Computed values

crystal & space group & case & measured & theory & remark & ΔH_f [eV/atom] \\
\hline
ε-FeSi-type nickel monosilicide & - & - & NiSi (Pnma): formation enthalpy -86.3 kJ/mol, or -0.447 eV/atom & DFT (PBE) & - & -0.4 \\
WTiGe2Si2 & F222 & - & - & r2SCAN meta-GGA & doubtful: it includes the strain energy of another functional's geometry & -0.2 \\
Al3GaB2AsP5 & Cm & - & - & WC & doubtful: it includes the strain energy of another functional's geometry & -0.3 \\
GaInSe2 & R3m & 2D form, 1 monolayer & - & PET-OMAD-S+D3(BJ) (machine-learned potential) & - & -0.4 \\
Ta2S5 & Pmmn & - & - & DFT (PBEsol) & - & -0.7 \\
In2Ga2AlP5 & Cm & - & - & DFT (PBEsol) & - & -0.3 \\
ScLuY2O6 & R3 & - & - & MACE-MPA-0 (machine-learned potential) & - & -3.7 \\
wurtzite magnesium telluride & - & - & formation enthalpy -208 kJ/mol (powder, tabulated experimental enthalpy) & MACE-MPA-0 (machine-learned potential) & - & -0.9 \\
Al5P2As3 & R3m & - & - & DFT (PBEsol) & - & -0.5 \\
CdMg2ZnTe4 & Pm & - & - & DFT-LDA & - & -0.6 \\
Cd2ZnMg2O5 & Cm & - & - & DFT-LDA & - & -1.8 \\
ZrHf2S6 & C2/m & - & - & optB88-vdW & doubtful: it includes the strain energy of another functional's geometry & -1.8 \\
NiCoSi2 & Pmn2_1 & - & - & WC & - & -0.6 \\
SnGe2S2O4 & P1 & - & - & r2SCAN meta-GGA & - & -1.2 \\
Ni9Fe2Mn & P4/mmm & - & - & PET-OMat-S (machine-learned potential) & - & -0.1 \\
CdPbCs2Cl6 & P4/mmm & - & - & PET-OMat-S (machine-learned potential) & - & -1.7 \\
InSc4N5 & R-3m & - & - & DFT-LDA & doubtful: it includes the strain energy of another functional's geometry & -1.8 \\
Ag2GaAlO4 & P-3m1 & - & - & SevenNet-l3i5 (machine-learned potential) & - & -1.6 \\
Au3La & P6_3/mmc & - & - & DFT (PBEsol) & - & -0.6 \\
Al5PAs4 & I-4 & - & - & DFT-LDA & doubtful: it includes the strain energy of another functional's geometry & -0.5 \\
In2Li2Rb3CsCl12 & R3m & - & - & DFT (PBEsol) & - & -1.7 \\
SnBa6SiO10 & I-42m & - & - & DFT-LDA & doubtful: it includes the strain energy of another functional's geometry & -2.9 \\
Ga4In2As5N & Cm & - & - & PBE+D3 & - & -0.2 \\
In2SeS & P3m1 & - & - & PBE+D3(BJ) & - & -0.5 \\
HfSnGe2O8 & P2/m & - & - & DFT-LDA & doubtful: it includes the strain energy of another functional's geometry & -2.5 \\
Hf3Ge3N8 & R3 & - & - & revTPSS & doubtful: it includes the strain energy of another functional's geometry & -0.6 \\
zirconium disulfide (ZrS2) & P6_3mc & 2D form, 1 monolayer & - & PET-OMAD-S (machine-learned potential) & doubtful: it includes the strain energy of another functional's geometry & -1.6 \\
Ba2ZnCdO2Se2 & Pm & - & - & r2SCAN meta-GGA & - & -1.8 \\
Li15Si4 & I-43d & - & formation enthalpy -436 kJ/mol (by scanning calorimetry of its transformation) & DFT (PBE) & doubtful: it includes the strain energy of another functional's geometry & -0.2 \\
W2MoGe6 & C222 & - & - & LAK & doubtful: it includes the strain energy of another functional's geometry & 0.2 \\
MoSeTe & P6_3mc & - & - & r2SCAN+rVV10 & - & -0.5 \\
PbBaF2ClI & Pm & - & - & WC & doubtful: it includes the strain energy of another functional's geometry & -2.4 \\